Calculated properties

| crystal | space group | system | functional | remark | result | expt. |
|---|---|---|---|---|---|---|
| rhombohedral ordered Sc₀.₅Ga₀.₅N | R-3m | - | DFT (LDA) | - | volume per atom 10 Å3/atom | - |
| zinc iodide (ZnI₂) | - | two-dimensional crystal | PBEsol+D3(BJ)+SOC | - | EA 3.0 eV | - |
| orthorhombic SrAl₂ZrO₆ | Imm2 | biaxially strained by -0.8% in the (001) plane | HSE06@PBE | - | theoretical min. direct gap 5.450 eV | - |
| monoclinic silica (SiO₂) | C2 | - | DFT-PBEsol | - | min. Si–1NN distance 1.611 Å; longest Si–X distance (X = first-shell neighbor) 1.643 Å | - |
| YLuAl2O6 | P-3m1 | +1% biaxial strain in the (10-10) plane | DFT-PBEsol | - | hole effective mass m_h* harmonically averaged over directions 1.229 m_0; total energy per atom referenced to zero strain 1.908 meV per atom; mean in-plane normal stress in the tension-positive convention 2.860 GPa | - |
| ordered W₀.₅Mo₀.₅S₂ | - | two-dimensional crystal, in-plane uniaxial ε = +1%, ⊥ shortest lattice translation | DFT-PBEsol | - | total energy per atom referenced to zero strain 1.150 meV per atom; σ_2D (uniaxial, tensile positive) 1.346 N/m | - |
| L12 zirconium trialuminide | - | - | DFT-PBEsol | - | DOS near E_F (about ±0.2 eV) 0.448 states/eV per atom; mean Fermi speed 7.169 10⁵ m/s; Hill-averaged shear modulus G_H 71.49 GPa; Hill-averaged Young's modulus 176.2 GPa; elastic modulus C11 189.9 GPa; elastic modulus C12 69.86 GPa | ZrAl3 (I4/mmm): Young's modulus = 200 GPa (295 K, Berkovich nanoindentation) |
| Rh | Fm-3m | at 5 GPa | DFT-PBE | - | theoretical band gap 0.0 eV | Rh (Fm-3m) at ambient pressure: band gap = 0 eV (a metal, no gap) |
| monoclinic BiSb₃Se₄Te₂ | Pm | biaxially strained by -3% in the (001) plane | PBE+D3 | - | theoretical band gap 0.5 eV | - |
| NaNbS2 | P63/mmc | -3.6% biaxial strain in the (10-10) plane, other dimensions held | DFT-PBE | - | min. optical phonon freq. at Γ (imag. as negative) 63.44 cm^-1 | - |
| trigonal Mo₂WO₉ | P-3m1 | - | PET-MAD-S 1.6 (machine-learned potential) | - | volume per atom 14 Å3/atom | - |
| BaNiInF7 | C2/c | - | DFT (r2SCAN) | - | theoretical band gap on the k-point mesh, which may exceed the true gap (0 if below 0.1 eV) 2.30 eV | - |
| trigonal InScAl₂N₄ | P3m1 | biaxially strained by +1% in the (10-10) plane | DFT-PBE | - | lattice parameter c 10.86 Å; ρ 4.277 g cm⁻³; mean nearest-neighbour distance 1.980 Å; min. Sc–1NN distance 2.057 Å; longest Sc–X distance (X = first-shell neighbor) 2.161 Å; ε_⊥ (normal to the (10-10) plane) -0.791 % | - |
| InAl3O6 | R3 | - | DFT-PBEsol | - | min. optical phonon freq. at Γ (imag. as negative) 175.9 cm^-1; average electronic part of the relative permittivity 3.701; n_avg (long-wavelength limit, mean over directions) 1.924; birefringence Δn (n_e − n_o) -0.027 | - |
| tetragonal Bi₂CoAlO₆ | P4/mmm | - | DFT-PBE | - | E_form -1.5 eV atom⁻¹ | - |
| rhombohedral Y₂PbTiO₆ | R32 | - | optB88-vdW | - | hole effective mass m_h* harmonically averaged over directions 4.029 m_0 | - |
| HfSSe | - | two-dimensional crystal, uniaxial strain of +0.8% parallel to the shortest primitive vector | DFT-PBE | - | EA 5.0 eV | - |
| monoclinic indium monotelluride (InTe) | C2/m | - | PBE+D3(BJ) | - | volume per atom 30 Å3/atom | InTe (Fm-3m): volume = 29.22 Å³/atom (diffraction) |
| B2 rhodium aluminide | Pm-3m | pressure: 12 GPa | DFT (r2SCAN) | without LO-TO splitting | top zone-centre optical mode 324 cm^-1 | - |
| monoclinic HfNbSn₂S₈ | Cm | - | PBE+D3(BJ) | - | lattice parameter a 23.60 Å; lattice parameter b 3.572 Å; lattice parameter c 6.410 Å; ρ 4.878 g cm⁻³; mean nearest-neighbour distance 2.510 Å; angle β between the conventional lattice vectors a and c 105.4 deg | - |
| Zn₂PBr | - | two-dimensional crystal | DFT-PBEsol | - | lattice parameter a 3.953 Å; mean nearest-neighbour distance 2.353 Å; vertical distance between the top and bottom atoms 3.629 Å | - |
| trigonal Cd₃Se₂Te | P3m1 | biaxially strained by +2% in the (0001) plane | DFT (LDA) | without LO-TO splitting | top zone-centre optical mode 193 cm^-1 | - |
| orthorhombic ZrPtCo₅Ge₆ | Cmm2 | - | DFT-PBEsol | - | DOS near E_F (about ±0.4 eV) 0.675 states/eV per atom | - |
| cubic perovskite BaMoO₃ | Pm-3m | biaxially strained by +2% in the (110) plane | AM05 | - | theoretical band gap 0.0 eV | - |